Crystal  Space group  Case  Method  Remark  Calculated direct band gap [eV]  experimental value
PtS4Sn  -  2D form  HSE06@PBE  -  2.630  -
AsB2Sb  No. 160  -  GGA-PBEsol  -  1.383  -
CdZnSSe  Pmm2  +0.75% biaxial strain in the (100) plane  GGA-PBEsol  -  0.822  Cd0.5Zn0.5S0.5Se0.5 (wurtzite, P63mc): band gap 2.43 eV (film, 300 K, optical transmission)
4H-S2Sn  No. 186  -  PBE+D3(BJ)+SOC  -  1.429  S2Sn (CdI2 type, P-3m1): smallest direct gap 2.88 eV (single crystal, forbidden direct transitions, optical absorption)
HfO2  No. 60  -  PBE0  -  7.214  HfO2 (phase not stated): smallest direct gap 5.9 eV
CuZn2GaS4  I-42m  +2% uniaxial strain along [001]  HSE06+D3(BJ)  -  2.662  -
KS2Y  No. 166  +3% biaxial (0001) strain at constant perpendicular cell length  WC  -  3.068  -
Ba2O6SnTi  No. 38  +2.4% [001] uniaxial strain  PBEsol+U  -  2.151  -
InN6Sc3Y2  No. 156  -  B3LYP  -  2.649  -
MoSSeTe2W  No. 31  +3.6% biaxial (010) strain at constant perpendicular cell length  PBE+D3(BJ)  -  0.655  -
MoSeTe  -  2D form  HSE  -  1.909  -
GeSb2Se2Te2  No. 160  -  r²SCAN  -  0.207  -
Ga4Ge  No. 166  -  HSE  -  0.908  -
In2N4ScY  No. 8  (100) in-plane biaxial strain of +1%  LDA  -  1.301  -
Cd2SnSiO6  R3  -  r²SCAN  -  2.397  -
CdO4Sn2Zn  No. 99  3 GPa  HSE06@PBE  -  1.629  -
ordered RuGe0.5Si0.5  No. 4  (001) in-plane biaxial strain of +0.5%  HSE06@PBE  doubtful: the step to a band edge, which was taken from another method's bands, may not hold here  0.329  unstrained RuGe0.5Si0.5 (alloy, P213): band gap 0.2 eV (electrical transport)
wurtzite InN  P63mc  -1.5% uniaxial strain along [0001]  HSE  doubtful: the step to a band edge, which was taken from another method's bands, may not hold here  0.430  unstrained InN (P63mc): band gap 0.7 eV (photoluminescence)
B1 PbS  -  uniaxially strained by +2.4% along [001], zero transverse strain  rev-vdW-DF2  -  0.464  unstrained PbS (rocksalt, Fm-3m): smallest direct gap 0.41 eV (300 K, direct)
SnZrO3  R3m  +1% biaxial strain in the (0001) plane  HSE  -  3.665  -
AgBr4Sc  No. 10  -  PBE0  -  3.342  -
ordered Sc0.75Al0.25N  No. 215  -0.75% [110] uniaxial strain  B3LYP  -  4.097  -
MoO6Te  No. 99  -  GW (G0W0@PBE)  -  2.783  -
GeHfO4  No. 65  at the lattice parameters of GeTiO4  GGA-PBE  -  1.958  -
Sc2Te3  -  sheet, +2% uniaxial strain along a shortest lattice vector, other dimensions held  HSE  -  1.948  -
Sn2S3Se  P3m1  -1.5% biaxial strain in the (11-20) plane  PBE0@PBE  -  2.413  -
AlAsIn2P2  No. 156  1.5 GPa  TASK  -  1.929  -
As3Hg2I  No. 15  -  HSE06@PBE  -  1.270  -
ordered Sn0.25Si0.75C  No. 38  +1.6% [100] uniaxial strain  HSE06@PBE  -  2.153  -
As3In5PSb  No. 8  -  HSE  -  0.378  -
CdNSbTi  No. 156  -  HSEsol  -  1.379  -
Na2NbO6Ta  No. 225  -  r²SCAN  -  2.362  -